Formula, Symmetry, System, Theory, Result, experimental value
CO4Si, P2, -, SevenNet-0 (machine-learned potential), lowest zone-center optical phonon frequency (negative if imaginary) 89.56 cm⁻¹, -
Ni2AlO4, Fd-3m, -, DFT (r2SCAN), average DOS within approximately ±0.4 eV of the Fermi level 0.425 states/eV per atom; spin polarisation of the electronic states near the Fermi level 91.63 %; largest local magnetic moment (spin contribution) 1.340 μB, -
MgO2Pb, P4mm, -, rev-vdW-DF2, orientationally averaged effective hole mass (harmonic average) 1.355 m_0, -
CuInO2, P4mm, pressure: 1.5 GPa, DFT-PBE, average DOS within approximately ±0.2 eV of the Fermi level 0.334 states/eV per atom; Fermi-surface average of v_F 5.224 10⁵ m/s, -
O6V2Zn, C2/m, "(100) plane strained biaxially by +2.4%, remaining dimensions unchanged", SevenNet-0 (machine-learned potential), strain energy E_s 9.843 meV atom⁻¹; mean in-plane normal stress in the tension-positive convention 4.808 GPa, -
O5TaV, Pmc21, -, PET-OMat-S (machine-learned potential), mean atomic volume 16.4 Å³ per atom, O5TaV (Pnma): volume = 16.19 Å³/atom (diffraction)
3R-AgNiO2, R-3m, uniaxial [11-20] strain of -0.8%, DFT-PBE, average strain perpendicular to the loading direction 0.308 %, -
B2 AlIr, -, -, DFT-PBE, a 3.016 Å; ρ 13.27 g/cc; mean nearest-neighbour distance 2.612 Å, "a = 2.977 Å (B2), density = 13.709 g/cm³ (X-ray)"
L12 TaRh3, Pm-3m, -, vdW-DF-cx, average DOS within approximately ±0.2 eV of the Fermi level 0.539 states/eV per atom; Fermi-surface average of v_F 5.282 10⁵ m/s; VRH shear modulus G 168.9 GPa; Young's modulus (Voigt–Reuss–Hill average) 425.5 GPa; single-crystal elastic constant C11 456.2 GPa; single-crystal elastic constant C12 214.2 GPa, -
ordered chalcopyrite P2SnZn, -, -, DFT-PBEsol, theoretical VBM–CBM gap 0.77 eV, "band gap = 1.66 eV (298 K, direct)"
ordered Cs0.5K0.5Cr2As2, C2/m, pressure: 2 GPa, PET-OMat-S (machine-learned potential), mean atomic volume 20.2 Å³ per atom, -
AlGaN3Y, Imm2, "(001) plane strained biaxially by +2.4%, remaining dimensions unchanged", DFT-PBEsol, theoretical E_g (direct) 1.301 eV, -
Ca3Cl3P perovskite, -, -, PET-OMat-S+D3(BJ) (machine-learned potential), ΔE_f -2.23 eV atom⁻¹, -
Pd2GeSi, P21/m, +0.75% biaxial strain in the (010) plane, SevenNet-l3i5 (machine-learned potential), mean atomic volume 16.0 Å³ per atom, -
ordered Zr0.5Ti0.5NbN2, R3m, "(0001) biaxial strain, ε = -2%", DFT (r2SCAN), a 3.063 Å; lattice constant c 31.15 Å; ρ 7.499 g/cc; mean nearest-neighbour distance 2.174 Å; shortest Zr nearest-neighbour distance 2.238 Å; maximum distance from Zr to its first-shell neighbors 2.254 Å, -
chalcopyrite AgGaS2, -, -, PET-OMAD-S (machine-learned potential), mean atomic volume 21.0 Å³ per atom, volume = 21.30 Å³/atom (diffraction)